Simulation summary

| Formula | Space group | System | lab value | Functional | Remark | Result |
|---|---|---|---|---|---|---|
| ZrPbO₃ | Pm3̄m | under 20 GPa pressure | ZrPbO3 (cubic perovskite, Pm-3m) at ambient pressure: density = 7.9826 g/cm³ (520 K, X-ray density from lattice constant); ZrPbO3 (cubic, Pm-3m) at ambient pressure: a = 4.15 Å (573 K) | r2SCAN meta-GGA | - | unit-cell edge length a 4.029 Å; crystal density 8.794 g/cm^3; ⟨d_NN⟩ 2.182 Å; mean distance d_avg of the 6 nearest atoms from the Zr site 2.015 Å |
| C₃Si | R3m | - | - | SevenNet-l3i5 (machine-learned potential) | - | formation enthalpy 0.5 eV/atom |
| HgCs₄P₂ | R3̄m | - | - | DFT (PBEsol) | - | average electron effective mass 0.30 m_0 |
| SnK₄Te₄ | P4̄3m | - | - | DFT (PBEsol) | - | crystal density 3.589 g/cm^3; ⟨d_NN⟩ 3.055 Å; unit-cell edge length a 7.137 Å; mean first-shell distance at the Te site 2.758 Å |
| MoW₃O₁₂ | P4 | - | - | PBE0@PBE | - | calculated electronic band gap 3.0 eV |
| TaNbSi₄ | F222 | - | - | PET-OMAD-S (machine-learned potential) | - | compression modulus 169 GPa |
| MoZrS₄ | P6̄m2 | uniaxial strain ∥ [0001]: -0.8% | - | GFN1-xTB (tight binding) | doubtful: it relaxed to a cell whose proportions differ from the given one's by over 8% | cell volume per atom 19 Å³/atom |
| SbTaCl₈ | Cmmm | under 1.5 GPa pressure | - | optB88-vdW | - | cell volume per atom 26 Å³/atom |
| ZnCdSSe | P3m1 | under 1 GPa pressure | Cd0.5Zn0.5S0.5Se0.5 (wurtzite, P63mc): band gap = 2.43 eV (film, 300 K, optical transmission) | r2SCAN meta-GGA | - | calculated smallest direct gap 1.172 eV |
| Ti₂Hf₂C₃N | R3m | uniaxial strain ∥ [11̄00]: -0.8% | - | DFT (PBE) | - | DOS near E_F (about ±0.2 eV) 0.185 states/eV per atom; strain energy E_s 1.023 meV atom⁻¹; σ_uniaxial (tensile > 0) -3.586 GPa |
| Ga₂TeSe | P6̄m2 | (0001) in-plane biaxial strain of +2.4% | - | DFT-LDA | - | strain energy E_s 8.503 meV atom⁻¹; mean in-plane stress σ_∥ (positive = tensile) 2.138 GPa |
| B20 MnSi | P2₁3 | - | ordered moment = 0.4 μB (cubic B20, for Mn, helimagnetic ordered state) | TPSS | - | DOS near E_F (about ±0.2 eV) 0.528 states/eV per atom; degree of spin polarisation around E_F -63.73 %; maximum local spin moment 1.031 μB |
| Pt₈GeSi₇ | Cm | lattice fixed to that of Ni₈GeSi₇ | - | DFT (PBE) | - | ⟨d_NN⟩ 2.334 Å; mean distance d_avg of the 10 nearest atoms from the Pt site 2.509 Å |
| Mg6CdZnO8 | P2/m | +1% biaxial strain in the (010) plane | - | HSE06@PBE | - | calculated electronic band gap 4.3 eV |
| GaScN₂ | R3̄m | - | - | SevenNet-l3i5 (machine-learned potential) | - | cell volume per atom 11 Å³/atom |
| edgarbaileyite (Hg₆Si₂O₇) | - | uniaxial strain ∥ [100]: +1.6% | - | HSE06@PBE | - | calculated electronic band gap 1.9 eV |
| ReW₂TaSe₈ | Pmm2 | uniaxial strain ∥ [001]: +1.6%, transverse dimensions constant | - | PBE+D3(BJ) | doubtful | maximum local spin moment 0.097 μB |
| Cr₃Te₄ | C2/m | - | - | HSE06 hybrid DFT | - | calculated electronic band gap 0.0 eV |
| AlAg₂Li | P4/mmm | (001) in-plane biaxial strain of +0.5% | - | MACE-MPA-0 (machine-learned potential) | - | strain energy E_s 0.157 meV atom⁻¹; mean in-plane stress σ_∥ (positive = tensile) 0.316 GPa |
| Bi₃Ba₅ | P6₃/mcm | - | - | DFT (PBEsol) | - | formation enthalpy -0.9 eV/atom |
| Pd2CoNi | P3m1 | - | - | EAM (force field) | - | Hill shear modulus 52.63 GPa; polycrystalline Young's modulus (Hill) 142.8 GPa; C11 253.7 GPa; C12 149.4 GPa; C13 110.6 GPa; C33 253.5 GPa |
| hcp Sc | - | under 3 GPa pressure | Sc (close-packed hexagonal, P63/mmc) at ambient pressure: a = 3.308, c = 5.267 Å; Sc (hexagonal, P63/mmc) at ambient pressure: density = 2.99 g/cm³ (298 K) | DFT (PBE) | - | unit-cell edge length a 3.267 Å; cell parameter along the c axis 5.069 Å; crystal density 3.187 g/cm^3; ⟨d_NN⟩ 3.159 Å; minimum first-shell coordination distance d_min of Sc 3.159 Å; first-shell Sc bond distance (max.) 3.267 Å |
| LaSO | Cmce | uniaxial strain ∥ [100]: +1.5%, transverse dimensions constant | - | MACE-MPA-0 (machine-learned potential) | - | lowest zone-center optical phonon frequency (negative if imaginary) 102.6 cm^-1 |
| Sn₂Mn | Fddd | - | Sn2Mn (tetragonal, I4/mcm): formation enthalpy = -27.4 kJ/mol (298 K) | DFT (PBE) | not the ground state | formation enthalpy 0.0 eV/atom |